Simulation summary

galaxite (Al₂MnO₄)
functional: r2SCAN0
spin moment of Mn: 4.04 μB
observed: ordered moment = 3.91 μB (cubic, for Mn, 4.2 K)

SrMg3SiN4 in I41/a
functional: RPBE
formation energy: -0.81 eV per atom

omeiite (OsAs₂), geometry optimized with r2SCAN
functional: LC-ωPBE
calculated least direct gap: 5.94 eV

cubic Mg₂Si in Fm-3m, no. 225
functional: PBE
TO phonon at Γ: 272 cm⁻¹
observed: zone-centre TO phonon = 278 cm⁻¹ (infrared absorption maximum)

Zn2Te3O8 in C2/c
functional: revPBE+D3
calculated band gap: 3.28 eV
observed: band gap = 3.75 eV (single crystal, optical absorption)

KNbO3 in Pm-3m
functional: rev-vdW-DF2
bulk modulus: 184 GPa
observed: KNbO3 (Amm2): bulk modulus = 142 GPa (high-pressure X-ray diffraction)

tetragonal AgTi₂ in I4/mmm, no. 139
functional: revPBE
formation energy: -0.06 eV per atom
observed: formation enthalpy = -6.901 kJ/mol, or -0.02384 eV/atom (powder, direct synthesis calorimetry)

calcite CaCO₃ in R-3c, no. 167
functional: LAK
bulk modulus: 88 GPa
observed: bulk modulus = 71 GPa (calcite)

trigonal BiTeI in P3m1, no. 156
functional: B3LYP
remark: it relaxed far from the starting structure; without LO-TO splitting
highest zone-center phonon frequency: 145 cm⁻¹
observed: highest zone-centre phonon = 150 cm⁻¹ (trigonal layered ambient-pressure phase, single crystal, polarised Raman spectroscopy)

orthorhombic FeYO₃
functional: rev-vdW-DF2
remark: in its own antiferromagnetic order
net magnetic moment: 0.00 μB per atom

CeVO4 in I41/amd
functional: MS2
isotropic shear modulus: 38.1 GPa
isotropic Young's modulus: 102 GPa
isotropic Poisson's ratio: 0.343
elastic constant C11: 195 GPa
elastic constant C12: 33.2 GPa
elastic constant C13: 70.8 GPa

CdI2-type CoBr₂
functional: rev-vdW-DF2
bulk modulus: 24 GPa
observed: bulk modulus = 24.9 GPa

tetragonal CuLaOSe in P4/nmm, no. 129, geometry optimized with r2SCAN
functional: r2SCAN0
calculated band gap: 3.68 eV
observed: band gap = 2.8 eV (powder, diffuse reflectance absorption edge)

rhombohedral YCsTe₃O₈ in R-3, no. 148, geometry optimized with r2SCAN
functional: DD-RSH-CAM with spin-orbit coupling
calculated band gap: 5.80 eV

ScF3 in Pm-3m
functional: revPBE
elastic constant C33: 215 GPa
elastic constant C44: 19.1 GPa
elastic constant C66: 19.1 GPa

vacancy-ordered double perovskite SnRb₂Br₆ in Fm-3m, no. 225, structure relaxed with r2SCAN+rVV10
functional: r2SCANh
calculated least direct gap: 2.21 eV